CrS (P63/mmc), -1.2% biaxial strain in the (0001) plane; PBEsol; unit cell dimension a: 3.256 angstrom; c-axis lattice parameter: 5.710 angstrom; mass per unit volume: 5.326 g cm⁻³; average nearest-neighbour interatomic distance: 2.360 angstrom; minimum first-shell coordination distance d_min of Cr: 2.360 angstrom; longest center-to-vertex distance in the Cr coordination polyhedron: 2.360 angstrom; vs measured: unstrained CrS (P63/mmc): a = 3.469, c = 5.786 Å (polycrystal, 295 K, X-ray powder diffraction); unstrained CrS (hexagonal, P63/mmc): density 4.85 g/cm³
Ag2GeS3SeSr (P1); PBEsol; mean atomic volume: 22.5 A^3/atom
BrPPo (P3m1); vdW-DF-cx; elastic modulus C44: 31.96 GPa; νH: 0.274; longitudinal sound speed in the polycrystalline material: 3.552 km s⁻¹; polycrystalline transverse sound velocity: 1.981 km s⁻¹; elastic Debye temperature θD: 218.9 K
Mo3GaC2 (molybdenum gallium carbide) (P63/mmc); PET-OMAD-S (machine-learned potential); ΔEf: -0.12 eV per atom